DFT results

compound	space group	system	measured	functional	remark	result
silver indium tin sulfide (AgIn₃Sn₂S₈)	R3m, rhombohedral	substitutional phosphorus impurity at the tin site (6-fold site), 1 in 4	-	HSE	-	density of states within about 0.4 eV of the Fermi level 0.087 states/eV per atom
Cs₂TeI₄	I4/mmm, tetragonal	-	-	GGA-PBEsol	-	energy of formation -1.1 eV/atom
Sr-Ag-In compound Sr₂Ag₂In	C2/c, monoclinic	-	-	GGA-PBEsol	-	energy of formation -0.4 eV/atom
Y-Sc-Au-Ag compound YScAuAg	F4̄3m, cubic	(110) face, 4.9 Å film	-	r²SCAN	-	calculated band gap 0.0 eV
scandium hafnium zirconium nitride (Sc₃Hf₂ZrN₆)	C2/m, monoclinic	substitutional bismuth impurity at the scandium site (site 2 of 2), 1 in 12	-	HSE	doubtful: it includes the strain energy of another functional's geometry	substitution energy 8.5 eV
Sc4TiSb5	-	(001) film, about 14 Å thick ({100} on the underlying cubic axes), with Zr for the outermost Sc	-	v2-sregTM	-	work function 3.9 eV
GeHfO₃	R3m, rhombohedral	(112̄0) face, 11.5 Å film	-	GGA-PBEsol	-	calculated smallest direct gap 2.950 eV
WCs₂OBr₅	I4mm, tetragonal	-	-	SCAN+rVV10	doubtful: the average over energy may be far from the value at the Fermi level itself, and can even change the other way	density of states within about 0.4 eV of the Fermi level 0.286 states/eV per atom
ordered Au₂C₃Se₂.₅S₀.₅	P1, triclinic	-	-	r²SCAN	doubtful: it includes the strain energy of another functional's geometry	energy of mixing from Au2C3S3 and Au2C3Se3 in the P-1 structure 0.251 meV/atom
Ti-Au-Al compound TiAuAl₂	P4/mmm, tetragonal	-	-	GGA-PBEsol	-	bulk modulus 136 GPa
Ba₂GeO₂S₂	P2₁/m, monoclinic	(010) face, 15.3 Å film	-	HSE	-	surface energy 0.4 J/m2
cubic BAs	F-43m	Ni substituting for B, 1 in 27	undoped BAs (cubic, F-43m): band gap 1.81 eV	HSE	doubtful: the moment doesn't fit the electron count, so bands are partly filled on this k-mesh	calculated widest gap near the Fermi level 0.282 eV; calculated gap between filled and empty levels 0.000 eV; net spin moment of the cell 1.25 μB; largest spin moment on one atom 0.590 μB
Hf-Cu-Ga compound Hf₃Cu₆Ga₅	C2/m, monoclinic	neutral hafnium vacancy (17-fold site), 28-atom cell, from the pure elements	-	mBEEF	doubtful: it includes the strain energy of another functional's geometry	defect formation energy 3.0 eV
titanium oxide (TiO)	Pm, monoclinic	substitutional nitrogen impurity at the oxygen site (site 1 of 9), 1 in 18	-	r²SCAN	-	lattice constant a 7.658 Å; lattice constant b 2.855 Å; lattice constant c 8.702 Å; mean distance from the doped site to its 5 nearest neighbours 2.031 Å; change in volume per atom 0.043 %
MnYGeO₅	P1̄, triclinic	-	-	mBEEF	-	largest spin moment on one atom 3.676 μB
P2Se3	C2/m	-	-	HSE06+D3	-	volume 23 Å³/atom
InGa3Al4As8	Pm	neutral As vacancy (site 6 of 8), 64-atom cell, from the pure elements	-	MACE-MPA-0 (machine-learned potential)	-	defect formation energy 3.5 eV
indium sulfide (InS)	Pnnm, orthorhombic	-	band gap 1.9 eV (single crystal, 300 K, optical measurements)	HISS	-	calculated widest gap near the Fermi level 2.556 eV; calculated gap between filled and empty levels 2.556 eV
Ru-Co-Ni-Rh compound Ru₄Co₄Ni₃Rh	Fmm2, orthorhombic	-	-	MACE-MPA-0 (machine-learned potential)	-	energy of formation 0.1 eV/atom
Sc-Pd-In compound ScPd₅In₂	I4/mmm, tetragonal	-	-	DFT-LDA	-	density of states within about 0.4 eV of the Fermi level 0.332 states/eV per atom
Zr-Ni-Zn compound ZrNi₃Zn₂	P3̄m1, trigonal	(101̄0) face, 10.8 Å film	-	GGA-PBEsol	-	work function 4.1 eV
Hf-Fe compound HfFe₅	F4̄3m, cubic	substitutional zirconium impurity at the hafnium site, 1 in 4	-	HSE	-	density of states within about 0.4 eV of the Fermi level 0.233 states/eV per atom; spin polarisation near the Fermi level 25.42 %; net spin moment of the cell 48.58 μB; largest spin moment on one atom 3.134 μB
Sc-Pd-Zn-Ga compound Sc₄PdZnGa₂	R3̄m, rhombohedral	-	-	SevenNet-0 (machine-learned potential)	-	lowest optical phonon at the zone centre (negative if imaginary) 47.25 cm⁻¹
Sr-Mg-Ga compound SrMg₄Ga₂	Cmmm, orthorhombic	(100) face, 4.5 Å film	-	r²SCAN	-	work function 3.1 eV
W2Mo3S6Se4	Cm	sheet, 2 layers	-	optB88-vdW	-	electron affinity 4.2 eV
PbAgSeF	P4/nmm, tetragonal	neutral interstitial hydrogen atom, 32-atom cell, from the pure elements	-	PET-OMAD-S (machine-learned potential)	-	defect formation energy 0.8 eV
V-Co-Ni compound VCo₂Ni	R3̄m, rhombohedral	(0001) face, 6.0 Å film	-	MACE-MPA-0 (machine-learned potential)	-	surface energy 2.5 J/m2
CdHg2SSe2	Cm	Te substituting for S, 1 in 6	-	HISS	-	calculated widest gap near the Fermi level 0.895 eV; calculated gap between filled and empty levels 0.895 eV
ScZr2PdCu2Al3	Amm2	-	-	HSE	-	density of states within about 0.4 eV of the Fermi level 0.495 states/eV per atom
Fe-Al compound FeAl₅	I4/mcm, tetragonal	substitutional mercury impurity at the aluminum site (2-fold site), 1 in 40	-	MVS	-	density of states within about 0.4 eV of the Fermi level 0.539 states/eV per atom
Pd6Au5Zn	Immm	Pt substituting for Au (site 2 of 3), 6.67% Pt	-	GGA-PBEsol	-	density of states within about 0.4 eV of the Fermi level 0.770 states/eV per atom
Co-Ag-Al compound Co₂AgAl	P3m1, trigonal	(112̄0) face, 5.4 Å film	-	HSE	-	density of states within about 0.2 eV of the Fermi level 0.270 states/eV per atom; spin polarisation near the Fermi level 3.09 %; largest spin moment on one atom 2.114 μB